Simulation summary

Crystal, Space group, System, Method, Remark, Result, observed
ordered W₀.₅Mo₀.₅Te₂, Pmma, -, LDA, without LO-TO splitting, top zone-centre optical mode 284 cm-1, -
CoFe, Cmmm, "(010) surface, 4.0 Å film", PBEsol, -, surface energy γ 2.6 J/m2, -
Mo2TeSSe2, -, sheet, PBEsol, -, directionally averaged hole effective mass (harmonic mean) 0.679 m_0; mixing energy relative to isostructural MoSSe and MoTeSe sheets 0.321 meV per atom, -
Bi2Sb2Se3Te3, Pm, "sheet, 1 layer", PBE+D3(BJ), doubtful, electron affinity 4.3 eV, -
InGaPAs, R3m, "neutral P-site vacancy (V_{P}), 28-atom cell, from the pure elements", PBE, -, E_form 2.4 eV, -
NiCu₂Li, P4/mmm, -, r2SCAN+rVV10, -, N(E) within ~0.4 eV of E_F 0.455 states/eV per atom, -
ordered PbS₀.₅Te₀.₅, R3̄m, -, LDA, doubtful: it includes the strain energy of another functional's geometry, ΔH_f -0.5 eV/atom, -
WMo, Cmmm, "(100) surface, 6.3 Å film", PBE, doubtful: it includes the strain energy of another functional's geometry, surface energy γ 3.8 J/m2, -
RuPt (112̄0), P6̄m2, 5.5 Å film, r2SCAN, -, N(E) within ~0.2 eV of E_F 1.518 states/eV per atom, -
inverse perovskite Sm₃InN, -, -, r2SCAN, -, ΔH_f -1.0 eV/atom, -
Ag, Fm-3m, -, PBE+D3(BJ), -, average volume per atom 17 Å^3/atom, "volume = 17.05 Å³/atom (293 K, diffraction)"
MgScGaO₄ (112̄0), R3m, 8.2 Å film, PBE, doubtful: it includes the strain energy of another functional's geometry, surface energy γ 1.2 J/m2, -